Calculated properties

According to PBE, a sheet of In2ScSbSe2Te4 has a mean distance to the nearest neighbour of 2.852 Å, a height between the outermost atoms of 7.030 Å, a lattice constant a of 4.163 Å, a lattice constant b of 7.247 Å and a mean distance from the In site to its first shell of neighbours of 2.858 Å.
According to revTPSS, Mg3Al2N4 (C2/c) (+1.2% uniaxial strain parallel to [100]) has a mean electron mass of 0.26 m_e.
At the PBE level, InBAsP (Pmm2) shows a volume of 19.8 Å³/atom.
At the PBEsol level, Zr6AlSiC4 (P-6m2) shows a density of states within about 0.4 eV of the Fermi level of 0.290 states/eV per atom.
According to r2SCAN+D3(BJ), GeSi3O8 (C2/m) (+2.25% biaxial strain in the (010) plane) has a computed band gap of 4.13 eV.
At the PBEsol level, L10 MnGa shows a lattice constant a of 2.687 Å, a lattice constant c of 3.579 Å, a density of 8.011 g/cm³, a mean distance to the nearest neighbour of 2.610 Å, a shortest distance from Mn to its first shell of neighbours of 2.610 Å and a longest distance from Mn to its first shell of neighbours of 2.687 Å.
At the rev-vdW-DF2 level, SnMoSe4 (P2/m) shows an energy of formation of -0.33 eV/atom.
At the RPBE level, a two-dimensional structure of Ge2TeSe (uniaxially strained by +1% along a shortest lattice vector) shows a mean electron mass of 0.12 m_e.
At the LDA level, Cd2SSe (Cm) (remark: doubtful: it includes the strain energy of another functional's geometry) shows an energy of formation of -0.60 eV/atom.
According to LDA, In4SSeTe4 (C2/m) has a density of states within about 0.2 eV of the Fermi level of 0.361 states/eV per atom.
At the PBEsol level, RuAg (Cmmm) (pressure: 3 GPa) shows a density of states within about 0.2 eV of the Fermi level of 1.303 states/eV per atom, a mean Fermi velocity of 3.719 10⁵ m/s, a spin polarisation near the Fermi level of 2.68 % and a largest spin moment on one atom of 0.439 μB.
At the PBE level, a two-dimensional structure of BSb shows an electron affinity of 4.18 eV.
At the PBE level, AlB2As3 (Cmc2_1) (pressure: 16 GPa) shows a computed band gap of 0.00 eV.
At the PBEsol level, GaY2N3 (P3m1) shows a volume of 15.7 Å³/atom.
According to GFN1-xTB (tight binding), GeSi3C3Sn (P3m1) (-1.2% biaxial strain in the (11-20) plane) has a volume of 13.8 Å³/atom.
At the PBEsol level, Ru3Co2NiAl6 (Cmmm) shows a density of states within about 0.4 eV of the Fermi level of 0.588 states/eV per atom.
According to r2SCAN, V12AlSn3 (Pmmm) (+0.75% (100) biaxial strain) has a volume of 14.8 Å³/atom.
At the LDA level, Sb5AlP6 (Pm) shows a density of states within about 0.4 eV of the Fermi level of 0.200 states/eV per atom.
At the PBE level, Mn2STe (R3m) shows a density of states within about 0.2 eV of the Fermi level of 0.533 states/eV per atom, a mean Fermi velocity of 1.783 10⁵ m/s, a spin polarisation near the Fermi level of -48.77 % and a largest spin moment on one atom of 4.346 μB.
At the SevenNet-0 (machine-learned potential) level, MoGe2 (Pnma) (+3% biaxial strain in the (001) plane) shows a volume of 16.6 Å³/atom. As measured, unstrained MoGe2 (Pnma) has a volume of 15.65 Å³/atom (diffraction).
At the PBEsol level, rock-salt AgBr shows a mean electron mass of 0.18 m_e. As measured, AgBr (Fm-3m) has an electron mass of 0.288 m_e (rocksalt, polaron mass, cyclotron resonance).
At the PBE level, TaNbO5 (Cm) (remark: doubtful: it relaxed to a cell whose proportions differ from the given one's by over 8%) shows a volume of 18.3 Å³/atom.
According to PBE, TaTi3C4 (Pm-3m) has a density of states within about 0.2 eV of the Fermi level of 0.223 states/eV per atom, a shear modulus (Hill average) of 193.2 GPa, a Young's modulus (Hill average) of 468.5 GPa, an elastic constant C11 of 550.5 GPa, an elastic constant C12 of 131.9 GPa and an elastic constant C44 of 183.2 GPa.
At the PET-OMAD-S (machine-learned potential) level, GeSi2 (I-4m2) (-2% uniaxial strain parallel to [001]) shows an energy relative to the unstrained cell of 2.322 meV/atom and a uniaxial stress, positive in tension of -1.735 GPa.
At the HSE06 level, CrMnP2S6 (C2) shows a net moment of 0.80 μB/atom.
According to optB88-vdW, W3TaSi5 (Cm) has a volume of 14.8 Å³/atom.
According to LDA, gamma-TiCu (+1.5% (110) biaxial strain) (remark: doubtful) has a mean in-plane stress, positive in tension of 4.055 GPa.
According to r2SCAN+rVV10, a two-dimensional structure of GeSb2S4 (+2.4% in-plane uniaxial strain perpendicular to the shortest lattice vector, other dimensions fixed) (remark: doubtful) has an electron affinity of 5.11 eV.
At the PBE+D3(BJ) level, W2S3Se (P-3m1) shows an energy of formation of -0.84 eV/atom.
At the SevenNet-0 (machine-learned potential) level, paraelectric LiNbO3 shows a shear modulus (Hill average) of 72.73 GPa, a Young's modulus (Hill average) of 183.2 GPa, an elastic constant C11 of 231.9 GPa, an elastic constant C12 of 65.24 GPa, an elastic constant C13 of 85.35 GPa and an elastic constant C33 of 206.7 GPa. Experiment gives LiNbO3 (R3c) a shear modulus of 68 GPa and a Young's modulus of 170 GPa.
At the rev-vdW-DF2 level, MoO3 (Cmcm) (+1.2% uniaxial strain along [001]) shows a longest distance from Mo to its first shell of neighbours of 1.679 Å and a mean transverse strain of -0.593 %.
According to r2SCAN, MgZnO2 (R-3m) (+2% uniaxial strain parallel to [0001]) has a static permittivity of 16.8.